Simulation summary

We ran LDA on the Al2Cu4TiSc(1 1 0) surface (I4_1/amd) (10.7 Å thick) and found that its electron work function is 4.04 eV. We ran r2SCAN+rVV10 on a neutral Ni monovacancy (VNi) in Al9Cu2Ni2Pt2 (P-3m1) (45 atoms/cell) and found that its electronic DOS in a window of about ±0.4 eV centered on the Fermi energy is 0.217 states/eV per atom. We ran GGA-PBEsol on the ZnIr3Fe2(1 0 1) surface (P4/mmm) (7.8 Å thick) and found that its magnetic moment per atom is 0.85 Bohr magnetons per atom. We ran GGA-PBEsol on CuMgBaAs2 (I-4m2) and found that its cell volume per atom is 22.2 Å³ per atom. We ran GGA-PBEsol on Rb2PdSSe (Cmc21) and found that its theoretical lowest direct bandgap is 1.384 eV. We ran N12 on Ga3ZnY (I4mm) (remark: doubtful: it includes the strain energy of another functional's geometry) and found that its ΔH_f is -0.47 eV atom⁻¹. When the Co8N(1 1 1) surface (Fm-3m) (16.4 Å thick) is calculated with HSE, the theoretical VBM–CBM gap is 0.00 eV. When AgPd6Mn2 (C2/m) is calculated with PET-OMat-S (machine-learned potential) (remark: not the ground state), the softest optical mode frequency at q = 0 (negative if unstable) is 64.24 cm-1. When Br substituting for O in rutile TiO2 (P42/mnm) (6.25% Br) is calculated with HISS, the theoretical max. energy gap near E_F is 2.562 eV, the theoretical gap between the highest occupied and lowest unoccupied levels is 1.223 eV, the net spin magnetic moment per cell is 1 μ_B and the highest spin magnetic moment among all atomic sites is 0.670 μ_B. As measured, undoped TiO2 (rutile, P42/mnm) has a band gap of 3.05 eV (crystalline). We ran DD-PBE0 on Sr3Al3Si2NbO14 (P321) and found that its median of the optical transition energies is 13.74 eV. We ran r2SCAN+rVV10 on Ru substituting for Ge in hexagonal GeSb4Te7 (P-3m1) (1 in 4) and found that its lattice parameter a is 4.257 Å, its unit-cell parameter c is 24.04 Å, its average distance from the dopant site to its 6 nearest neighbors is 2.718 Å and its volumetric strain based on volume per atom is -1.019 %. We ran r2SCAN+SOC on Nb incorporated on the Zr sublattice (NbZr) (site 3 of 3) in Zr5HfN5 (P-1) (1/15 substitution) and found that its electronic DOS in a window of about ±0.4 eV centered on the Fermi energy is 0.371 states/eV per atom. We ran r²SCAN on Tl2MnSnBr6 (R-3) (remark: doubtful) and found that its electron effective mass m* is 0.69 m₀. When Cu substituting for Cd in Ag2CdSiS4 (Pmn21) (1 in 4) is calculated with SCAN+rVV10 (remark: doubtful: the moment doesn't fit the electron count, so bands are partly filled on this k-mesh), the net spin magnetic moment per cell is 0.703 μ_B and the highest spin magnetic moment among all atomic sites is 0.155 μ_B. When the ScSe(11-20) surface (P-6m2) (9.0 Å thick) is calculated with HSE (remark: doubtful: it includes the strain energy of another functional's geometry), the surface energy per unit area is 0.70 J/m2. We ran r²SCAN on the ZnHg3CdTe5(11-20) surface (R3m) (9.1 Å thick) and found that its surface energy per unit area is 0.17 J/m2. We ran HSE on a neutral P monovacancy (VP) (site 5 of 6) in Al7P6As (R3m) (56 atoms/cell) (remark: doubtful) and found that its theoretical max. energy gap near E_F is 0.690 eV, its net spin magnetic moment per cell is 0.500 μ_B and its highest spin magnetic moment among all atomic sites is 0.049 μ_B. When the Ag2Ba2S2Se(0 0 1) surface (C2/m) (17.8 Å thick) is calculated with BLYP, the E_vac − E_VBM is 4.10 eV. We ran r²SCAN on a 2D form of MnGeS4 (C2/m) (2 layers thick) and found that its magnetic moment per atom is 0.49 Bohr magnetons per atom. We ran vdW-DF-C09 on SnPd4BaP2 (P4/mmm) and found that its electronic DOS in a window of about ±0.4 eV centered on the Fermi energy is 0.567 states/eV per atom. We ran SCAN+rVV10 on a 2D form of HgCa2I4 (R-3m) (1 layer thick) and found that its energy of cleavage is 0.14 J/m2. We ran r²SCAN on Pb incorporated on the Si sublattice (PbSi) (4-fold site) in Pt4MgCa2Si3 (P-4m2) (1/12 substitution) and found that its lattice parameter a is 4.198 Å, its unit-cell parameter c is 10.41 Å, its average distance from the dopant site to its 4 nearest neighbors is 2.878 Å and its volumetric strain based on volume per atom is 2.135 %. We ran GGA-PBEsol on the δ-Al3Pd2(11-20) surface (8.4 Å thick) and found that its theoretical VBM–CBM gap is 0.00 eV. When SnMn3 (P6_3/mmc) is calculated with LDA, the electronic DOS in a window of about ±0.2 eV centered on the Fermi energy is 1.508 states/eV per atom, the spin polarization around the Fermi energy is 56.87 % and the highest spin magnetic moment among all atomic sites is 1.411 μ_B. When it is measured, the ordered moment is 3 μB (for Mn, by neutron diffraction).